Calculated properties

tetragonal Ni-Ag-Ir compound NiAgIr2 (No. 123), on the lattice of NiAgCu2
functional: DFT (LDA)
electronic DOS in a window of about ±0.2 eV centered on the Fermi energy: 1.144 states/eV per atom
largest local spin magnetic moment μ_spin: 0.000 μB

tetragonal Ti2CN (No. 123), on the lattice of Zr2CN
functional: DFT (PBEsol)
electronic DOS in a window of about ±0.2 eV centered on the Fermi energy: 0.429 states/eV per atom
mean carrier speed at the Fermi energy: 4.753 10⁵ m/s
Hill shear modulus: 89.45 GPa
Hill-averaged Young's modulus: 196.0 GPa
C11: 235.8 GPa
C12: -44.99 GPa
experimental value: unstrained Ti2CN (alloy, Fm-3m): Young's modulus 430 GPa (sound velocity)

rhombohedral MoWC2 (molybdenum tungsten carbide) (No. 166)
functional: optB88-vdW
electronic DOS in a window of about ±0.2 eV centered on the Fermi energy: 0.587 states/eV per atom
mean carrier speed at the Fermi energy: 5.992 10⁵ m/s

cubic Ba (No. 229), -2.4% uniaxial strain along [111]
functional: DFT (r2SCAN)
electronic DOS in a window of about ±0.2 eV centered on the Fermi energy: 1.229 states/eV per atom
mean carrier speed at the Fermi energy: 3.982 10⁵ m/s
ħω_p (directional average): 2.937 eV
free-carrier plasma energy in the ab plane: 2.971 eV
bare c-axis plasma frequency ω_p,c: 2.866 eV
orientationally averaged ρλ figure of merit: 25.17 10⁻¹⁶ Ω m²

LaIr2 (Fd-3m)
functional: DFT (r2SCAN)
remark: doubtful
electronic DOS in a window of about ±0.2 eV centered on the Fermi energy: 0.463 states/eV per atom

tetragonal VZrTiN3 (vanadium zirconium titanium nitride) (No. 107)
functional: SCAN
electronic DOS in a window of about ±0.2 eV centered on the Fermi energy: 0.522 states/eV per atom

Ba2N (R-3m)
functional: DFT (PBE)
electronic DOS in a window of about ±0.2 eV centered on the Fermi energy: 0.620 states/eV per atom
mean carrier speed at the Fermi energy: 2.826 10⁵ m/s

rhombohedral Li-Ga compound Li3Ga2 (No. 166)
functional: DFT (PBEsol)
electronic DOS in a window of about ±0.2 eV centered on the Fermi energy: 0.184 states/eV per atom
ħω_p (directional average): 5.671 eV
free-carrier plasma energy in the ab plane: 5.890 eV
bare c-axis plasma frequency ω_p,c: 5.204 eV
orientationally averaged ρλ figure of merit: 15.23 10⁻¹⁶ Ω m²
(ρλ)_ab: 14.10 10⁻¹⁶ Ω m²

CuAl2 (P-3m1)
functional: DFT (LDA)
electronic DOS in a window of about ±0.2 eV centered on the Fermi energy: 0.218 states/eV per atom

ScCu2In (Fm-3m), on the lattice of TiCu2In
functional: DFT (PBEsol)
electronic DOS in a window of about ±0.2 eV centered on the Fermi energy: 0.341 states/eV per atom
mean carrier speed at the Fermi energy: 6.059 10⁵ m/s
Hill shear modulus: 65.41 GPa
Hill-averaged Young's modulus: 171.8 GPa
C11: 198.2 GPa
C12: 131.4 GPa

L10 AuCu (P4/mmm)
functional: DFT (PBE)
electronic DOS in a window of about ±0.2 eV centered on the Fermi energy: 0.298 states/eV per atom
mean carrier speed at the Fermi energy: 9.702 10⁵ m/s

Ir2Sb (Fm-3m)
functional: DFT (r2SCAN)
electronic DOS in a window of about ±0.2 eV centered on the Fermi energy: 0.312 states/eV per atom
mean carrier speed at the Fermi energy: 10.40 10⁵ m/s
Hill shear modulus: 71.02 GPa
Hill-averaged Young's modulus: 192.2 GPa
C11: 326.6 GPa
C12: 164.0 GPa

B2 RuAl, -3% biaxial strain in the (001) plane
functional: DFT (PBE)
electronic DOS in a window of about ±0.2 eV centered on the Fermi energy: 0.758 states/eV per atom
mean carrier speed at the Fermi energy: 5.658 10⁵ m/s
ħω_p (directional average): 7.874 eV
free-carrier plasma energy in the ab plane: 7.857 eV
bare c-axis plasma frequency ω_p,c: 7.908 eV
orientationally averaged ρλ figure of merit: 5.550 10⁻¹⁶ Ω m²

CsCl-type InRh (No. 221)
functional: DFT (PBE)
electronic DOS in a window of about ±0.2 eV centered on the Fermi energy: 0.597 states/eV per atom
mean carrier speed at the Fermi energy: 3.887 10⁵ m/s

hexagonal TiNbN2 (titanium niobium nitride) (No. 187)
functional: DFT (PBE)
electronic DOS in a window of about ±0.2 eV centered on the Fermi energy: 0.602 states/eV per atom
mean carrier speed at the Fermi energy: 2.494 10⁵ m/s

tetragonal Hf2Ge (hafnium germanide) (No. 140), at 3 GPa
functional: DFT (PBE)
electronic DOS in a window of about ±0.2 eV centered on the Fermi energy: 0.383 states/eV per atom

trigonal Ru-Ni compound RuNi (No. 164)
functional: LDA (VWN)
electronic DOS in a window of about ±0.2 eV centered on the Fermi energy: 1.432 states/eV per atom
mean carrier speed at the Fermi energy: 2.784 10⁵ m/s

D022 TaNi3 (I4/mmm)
functional: WC
electronic DOS in a window of about ±0.2 eV centered on the Fermi energy: 0.372 states/eV per atom
mean carrier speed at the Fermi energy: 4.396 10⁵ m/s

TiNbGe (P3m1)
functional: DFT (PBE)
electronic DOS in a window of about ±0.2 eV centered on the Fermi energy: 0.787 states/eV per atom
mean carrier speed at the Fermi energy: 2.878 10⁵ m/s

NiSi2 (Fm-3m), -2.25% uniaxial strain along [001]
functional: DFT (PBEsol)
electronic DOS in a window of about ±0.2 eV centered on the Fermi energy: 0.293 states/eV per atom
mean carrier speed at the Fermi energy: 6.505 10⁵ m/s
ħω_p (directional average): 5.468 eV
free-carrier plasma energy in the ab plane: 5.559 eV
bare c-axis plasma frequency ω_p,c: 5.280 eV
orientationally averaged ρλ figure of merit: 13.14 10⁻¹⁶ Ω m²
experimental value: unstrained NiSi2 (Fm-3m): plasma energy 4.6 eV (Drude fit to optical constants); unstrained NiSi2 (Fm-3m): plasma energy 4.6 eV

cubic TiSi (titanium silicide) (No. 225)
functional: DFT (LDA)
electronic DOS in a window of about ±0.2 eV centered on the Fermi energy: 0.300 states/eV per atom
mean carrier speed at the Fermi energy: 3.596 10⁵ m/s
ħω_p (directional average): 2.587 eV
orientationally averaged ρλ figure of merit: 33.69 10⁻¹⁶ Ω m²

trigonal AuAg2Sb (gold silver antimonide) (No. 156)
functional: DFT (PBEsol)
electronic DOS in a window of about ±0.2 eV centered on the Fermi energy: 0.326 states/eV per atom
ħω_p (directional average): 8.198 eV
free-carrier plasma energy in the ab plane: 8.586 eV
bare c-axis plasma frequency ω_p,c: 7.360 eV
orientationally averaged ρλ figure of merit: 9.420 10⁻¹⁶ Ω m²
(ρλ)_ab: 8.508 10⁻¹⁶ Ω m²

Lu (P63/mmc), at 1.5 GPa
functional: DFT (PBEsol)
electronic DOS in a window of about ±0.2 eV centered on the Fermi energy: 1.540 states/eV per atom
mean carrier speed at the Fermi energy: 3.463 10⁵ m/s
Hill shear modulus: 37.83 GPa
Hill-averaged Young's modulus: 92.65 GPa
C11: 107.8 GPa
C12: 33.49 GPa
experimental value: Lu (P63/mmc) at ambient pressure: C11 86.2 GPa (single crystal), C12 32 GPa (single crystal); Lu (hcp, P63/mmc) at ambient pressure: shear modulus 27.2 GPa (300 K), Young's modulus 68.6 GPa (300 K)

hexagonal close-packed Ag
functional: DFT (r2SCAN)
electronic DOS in a window of about ±0.2 eV centered on the Fermi energy: 0.276 states/eV per atom
mean carrier speed at the Fermi energy: 13.79 10⁵ m/s
ħω_p (directional average): 9.224 eV
free-carrier plasma energy in the ab plane: 9.220 eV
bare c-axis plasma frequency ω_p,c: 9.233 eV
orientationally averaged ρλ figure of merit: 8.464 10⁻¹⁶ Ω m²
experimental value: Ag (Fm-3m): plasma energy 9 eV (approximate, Drude plasma energy), plasma energy 9.2 eV (Drude fit with constant interband permittivity), plasma energy 9.2 eV (optical constants)

perovskite-type LuRh3B, on the lattice of ScRh3B
functional: DFT (PBEsol)
electronic DOS in a window of about ±0.2 eV centered on the Fermi energy: 0.618 states/eV per atom
ħω_p (directional average): 3.932 eV
orientationally averaged ρλ figure of merit: 11.70 10⁻¹⁶ Ω m²

D022-TiGa3, +0.5% biaxial strain in the (001) plane
functional: DFT (LDA)
electronic DOS in a window of about ±0.2 eV centered on the Fermi energy: 0.373 states/eV per atom
mean carrier speed at the Fermi energy: 5.346 10⁵ m/s
energy relative to the unstrained structure: 0.783 meV per atom
mean biaxial stress (tension positive): 1.407 GPa

ZrLi (Pm-3m)
functional: RPBE
electronic DOS in a window of about ±0.2 eV centered on the Fermi energy: 1.070 states/eV per atom
mean carrier speed at the Fermi energy: 3.105 10⁵ m/s
ħω_p (directional average): 4.022 eV
orientationally averaged ρλ figure of merit: 10.85 10⁻¹⁶ Ω m²

hexagonal MoB2 (molybdenum boride) (No. 194)
functional: DFT (PBEsol)
electronic DOS in a window of about ±0.2 eV centered on the Fermi energy: 0.210 states/eV per atom
Hill shear modulus: 229.2 GPa
Hill-averaged Young's modulus: 547.7 GPa
C11: 525.6 GPa
C12: 198.9 GPa
C13: 96.82 GPa
experimental value: MoB2 (phase not stated): Young's modulus 569 GPa

cubic Fe (No. 225)
functional: SCAN
remark: doubtful
electronic DOS in a window of about ±0.2 eV centered on the Fermi energy: 1.548 states/eV per atom
mean carrier speed at the Fermi energy: 3.831 10⁵ m/s

D022 TaAl3 (No. 139)
functional: WC
electronic DOS in a window of about ±0.2 eV centered on the Fermi energy: 0.155 states/eV per atom
mean carrier speed at the Fermi energy: 3.490 10⁵ m/s

B2 ScCd
functional: AM05
electronic DOS in a window of about ±0.2 eV centered on the Fermi energy: 1.080 states/eV per atom
mean carrier speed at the Fermi energy: 3.233 10⁵ m/s

bct In, at 2 GPa
functional: DFT (r2SCAN)
remark: doubtful: it relaxed to a cell whose proportions differ from the given one's by over 8%
electronic DOS in a window of about ±0.2 eV centered on the Fermi energy: 0.394 states/eV per atom
mean carrier speed at the Fermi energy: 16.54 10⁵ m/s
ħω_p (directional average): 11.01 eV
free-carrier plasma energy in the ab plane: 10.73 eV
bare c-axis plasma frequency ω_p,c: 11.56 eV
orientationally averaged ρλ figure of merit: 7.141 10⁻¹⁶ Ω m²
experimental value: In (I4/mmm) at ambient pressure: plasma energy 10.9 eV (unrestricted Drude plus two-Lorentz fit)